At the HSE06 level, CHf$_{2}$Mg (R3m) shows a calculated band gap of 0.00 eV.
At the HSE06 level, As$_{4}$Ir$_{4}$SeTe$_{3}$ (R3) shows a calculated band gap of 1.57 eV.
At the HISS level, In₈RhU₂ (P4/mmm) (remark: not the ground state) shows a calculated band gap of 0.00 eV. In the lab, it shows a band gap of 0 eV (a metal, no gap).
According to HSE06, PdPtRu$_{6}$Si$_{4}$ (Pm) has a calculated band gap of 0.00 eV.
At the HSE06@PBE level, AlGaS$_{4}$Zn (I$\bar{4}$) ((001) plane strained biaxially by +2.4%, remaining dimensions unchanged) shows a calculated band gap of 3.79 eV.
According to LDA, C$_{5}$H$_{5}$FIN (P2$_{1}$/m) has a calculated band gap of 1.87 eV.
According to HSE06, HgPbTe$_{2}$ (C2) has a calculated band gap of 0.00 eV.
According to HISS, Al$_{4}$Fe$_{7}$Sn (P$\bar{3}$m1) (at the lattice parameters of Fe$_{7}$GaAl$_{4}$) has a calculated band gap of 0.00 eV.
At the evGW0@r2SCAN level, C34H44 (P-1) (at 1.5 GPa) shows a calculated band gap of 3.32 eV.
According to HSE06+D3(BJ), alpha-tetrathiafulvalene (C$_{6}$H$_{4}$S$_{4}$) (P2$_{1}$/c) has a calculated band gap of 2.19 eV.
According to r²SCAN, NbTlZn$_{2}$ (P4/mmm) has a calculated band gap of 0.00 eV.
According to LAK, NSn$_{2}$Zn (P6$_{3}$/mmc) (at the lattice parameters of Ti$_{2}$ZnN) has a calculated band gap of 0.00 eV.
According to HSE06, Cd$_{2}$S$_{3}$SeZn$_{2}$ (Pmm2) has a calculated band gap of 2.29 eV.
According to HSE06, CsClF6 (R-3m) has a calculated band gap of 4.58 eV.
According to mTASK, B2 InPd has a calculated band gap of 0.00 eV. Experiment gives it a band gap of 0 eV (B2, a metal, no gap).
At the PBEsol level, Co$_{7}$Pd (P$\bar{6}$m2) ((10$\bar{1}$0) plane strained biaxially by +1%, remaining dimensions unchanged) shows a calculated band gap of 0.00 eV.